LaYCN2O2 in P3m1
functional: r2SCAN+rVV10
E_f: -2.4 eV per atom

In2SSe2 in I41md
functional: rev-vdW-DF2
remark: doubtful: it includes the strain energy of another functional's geometry
E_f: -0.5 eV per atom

MgTiZr2C in P4/mmm
functional: HSE06
remark: doubtful: it includes the strain energy of another functional's geometry
E_f: -0.4 eV per atom

ordered Mg0.5Cd0.5RhN in P4/mmm
functional: GGA-PBEsol
E_f: 0.1 eV per atom

BP (boron phosphide) in P-6m2
functional: r²SCAN
E_f: 1.0 eV per atom
expt.: BP (F-43m): formation enthalpy = -115.5 kJ/mol (298 K, fluorine combustion calorimetry)

CaGa2SiPN3 in Cm
functional: r²SCAN
E_f: -0.7 eV per atom

Ba4SrAu2S8 in I4/mmm
functional: r2SCAN+D4
E_f: -1.7 eV per atom

CsCdSb in P63/mmc
functional: rSCAN
E_f: -0.5 eV per atom

ordered Ga0.5Al0.5Sb in I-42d
functional: LDA
E_f: -0.1 eV per atom

In2ScAlAs4 in R3m
functional: r²SCAN
E_f: -0.6 eV per atom

HfMoPt4 in Pmmm
functional: GGA-PBEsol
E_f: -0.7 eV per atom

Sr3PbS4 in P4/mmm
functional: SevenNet-0 (machine-learned potential)
E_f: -1.8 eV per atom